Simulation summary

GGA-PBEsol gives Mg2ZnAl in P63/mmc a mean atomic volume of 18.9 A^3/atom.
GGA-PBEsol predicts that Mg2Pb3S4Se in Imm2 has a mean atomic volume of 30.1 A^3/atom.
rVV10 gives C14H12Br4 in P-1 a mean atomic volume of 12.1 A^3/atom. Measurements on it find a volume of 12.28 Å³/atom (100 K, diffraction).
GGA-PBEsol gives RaMoF6 in R-3m (+1% biaxial strain in the (11-20) plane) a mean atomic volume of 15.6 A^3/atom.
WC predicts that SrMoF6 in Fm-3m has a mean atomic volume of 20.6 A^3/atom.
rev-vdW-DF2 predicts that beta-SnSe in Cmcm has a mean atomic volume of 26.8 A^3/atom. Experimentally, SnSe (Fm-3m) has a volume of 27.27 Å³/atom (diffraction).
OFR2 predicts that KLuO2 in P63/mmc has a mean atomic volume of 15.0 A^3/atom.
rigid-ion Morse (force field) predicts that BaNiO2 in Cmcm (+0.8% biaxial strain in the (100) plane) (remark: doubtful: it relaxed to a cell whose proportions differ from the given one's by over 8%) has a mean atomic volume of 17.4 A^3/atom. Experimentally, unstrained BaNiO2 (Cmcm) has a volume of 15.58 Å³/atom (diffraction).